Simulation summary

With DFT-PBEsol, we obtain for polar orthorhombic (Pca21) ZrO2 with Ce on 6.25% of the cation sites ((001) film at +2% biaxial strain, one quasi-random Zr30Ce2O64 cell) (remark: not checked against measurements) a cell parameter a of 5.379 Å, a lattice parameter b of 5.179 Å and a cell parameter c of 5.036 Å.

Calculations on the 180° domain wall on (010) in polar orthorhombic (Pca21) Zr0.944Ti0.056O2 (with the tetragonal pattern kept and the polar layers in register, one random arrangement of 216 sites) with r²SCAN+rVV10 yield a single-domain lattice constant a of 5.264 Å, a lattice constant b (of a single domain) of 5.042 Å and a unit-cell parameter c in the single-domain state of 5.069 Å.

With r²SCAN+rVV10, we obtain for zinc blende Zn₀.₆₇Mg₀.₃₃O doped with 16.7% Be on the cation sites (stress-free, one quasi-random Zn24Mg16Be8O48 cell) (remark: not checked against measurements) a cell parameter a of 4.415 Å.

Experiment gives IrO2 (P42/mnm) a = 4.498, c = 3.154 Å (powder, X-ray diffraction peak positions). Calculations on IrO₂ (space group P4₂/mnm, #136) (rutile-type structure) with DFT-PBEsol yield a unit-cell edge length a of 4.473 Å and a cell parameter along the c axis of 3.154 Å.

With r²SCAN+rVV10, we obtain for (Ca, Hf)-codoped w-AlN with Ca on 25% and Hf on 25% of cation sites (stress-free, one quasi-random Al24Ca12Hf12N48 cell) (remark: not checked against measurements) a cell parameter a of 3.415 Å and a cell parameter c of 5.144 Å.

As measured, Mg3Ni2Ga (Fd-3m) has a = 11.489 Å (293 K, diffraction). With DFT-r2SCAN, we obtain for Mg₃Ni₂Ga (space group Fd-3m, #227) a unit-cell edge length a of 11.413 Å.

As measured, PtGa (P213) has a = 4.91 Å (FeSi type, X-ray diffraction). Calculations on PtGa (space group P213) with DFT-r2SCAN yield a unit-cell edge length a of 4.920 Å.

With DFT-r2SCAN, we obtain for YNi12B6 (space group R-3m) a lattice parameter a (hexagonal setting) of 9.419 Å and a lattice parameter c (hexagonal setting) of 7.313 Å.

With r²SCAN+rVV10, we obtain for wurtzite AlN with 18.8% Be on the cation sublattice compensated by V_N on 6.25% of N sites (stress-free, one quasi-random Al39Be9N45 cell) (remark: not checked against measurements) a cell parameter a of 3.086 Å and a cell parameter c of 4.907 Å.

Calculations on rocksalt-structured Al₀.₆₇Sc₀.₃₃N with substitutional In at a cation fraction of 4.17% (stress-free, one quasi-random Al30Sc16In2N48 cell) with DFT (LDA) (remark: not checked against measurements) yield a cell parameter a of 4.205 Å.

Calculations on wurtzite-type AlN with indium substituted on 16.7% of the cation sites ((0001) film at -2% biaxial strain, one quasi-random Al40In8N48 cell) with r²SCAN+rVV10 (remark: not checked against measurements) yield a cell parameter a of 3.109 Å and a cell parameter c of 5.159 Å.

With DFT-r2SCAN, we obtain for zinc blende GaN (stress-free) a cell parameter a of 4.499 Å.